InFe$_{2}$Co$_{9}$N$_{3}$ in P-3m1, no. 164 by N12 => magnetization M 1.14 Bohr magnetons per atom
Na$_{2}$CdGeO$_{4}$ in I-4, no. 82, neutral antisite Ge on the Cd sublattice, 40-atom cell by r2SCAN => average outward breathing displacement of the defect's nearest neighbours -0.001 Å, maximum host-atom displacement 1.045 Å
Sr$_{3}$Cu$_{2}$Zn$_{2}$As$_{4}$ in P-3m1, no. 164, neutral vacant As site (4-fold site), 33-atom cell, from the pure elements by r2SCAN => formation enthalpy 3.29 eV
Ga$_{7}$AlP$_{2}$As$_{6}$ in R3m, no. 160, Zn-on-Ga substitution (site 4 of 7), 1 in 21 by PBEsol (remark: doubtful) => energy of substitution 0.69 eV
rocksalt YN, Cr-on-Y substitution, 1 in 16 by HISS => calculated largest E$_{g}$ near the Fermi energy 1.620 eV, calculated E$_{LUMO}$ − E$_{HOMO}$ 1.620 eV, total magnetic moment per cell 3 μ_B, largest atomic spin magnetic moment 2.835 μ_B [measured: undoped YN (Fm-3m): band gap 1.5 eV]
Y2CuS2Te2O14 in P-1, Se substituting for S, 1 in 6 by r2SCAN => lattice constant a 5.170 Å, unit-cell parameter b 7.868 Å, lattice constant c 8.166 Å, avg. dopant–NN distance (4 neighbors) 1.642 Å, per-atom volume change ΔV/V$_{0}$ 0.735 %
SrMgPd$_{2}$Ga in I-4m2, no. 119, Zn-on-Ga substitution, 1 in 5 by LDA => density of states N(E) averaged over approximately E$_{F}$ ± 0.4 eV 0.442 states/eV per atom
(010) Pt$_{7}$Cu$_{4}$ surface in P-1, no. 2, 4.6 Å film by r2SCAN+SOC => density of states N(E) averaged over approximately E$_{F}$ ± 0.2 eV 1.173 states/eV per atom
(110) MgSnN$_{2}$ surface in I-42d, no. 122, 5.1 Å film by r2SCAN => calculated bandgap energy 0.75 eV [measured: bulk MgSnN2 (alloy, Fm-3m): band gap 2.3 eV]
Fr2Tl3I5 in C2/m, neutral Tl vacancy (6-fold site), 30-atom cell by r2SCAN => calculated largest E$_{g}$ near the Fermi energy 3.092 eV, calculated E$_{LUMO}$ − E$_{HOMO}$ 0.000 eV
Ca2Pd4SnSi3 in P-4m2, In substituting for Sn, 1 in 4 by r2SCAN+rVV10 => density of states N(E) averaged over approximately E$_{F}$ ± 0.4 eV 0.437 states/eV per atom
(110) VNiGa surface in I4mm, no. 107, 15.1 Å film by vdW-DF3-opt1 (remark: doubtful: it includes the strain energy of another functional's geometry) => E$_{surf}$ 2.06 J/m²
(11-20) RuRh$_{3}$Co$_{2}$ surface in P3m1, no. 156, 6.6 Å film by HISS => density of states N(E) averaged over approximately E$_{F}$ ± 0.2 eV 0.281 states/eV per atom, spin polarization ratio near the Fermi energy 0.04 %, largest atomic spin magnetic moment 2.286 μ_B
MnFeAl in P4/nmm, no. 129 by PBEsol (remark: without LO-TO splitting) => highest Γ-point phonon frequency 359 1/cm
Ga2Al in P4/mmm by HSE06 => density of states N(E) averaged over approximately E$_{F}$ ± 0.4 eV 0.340 states/eV per atom
WRuCu$_{2}$Al$_{6}$ in Amm2, no. 38, neutral antisite Ru on the Al sublattice (site 1 of 6), 30-atom cell by r2SCAN => density of states N(E) averaged over approximately E$_{F}$ ± 0.4 eV 0.427 states/eV per atom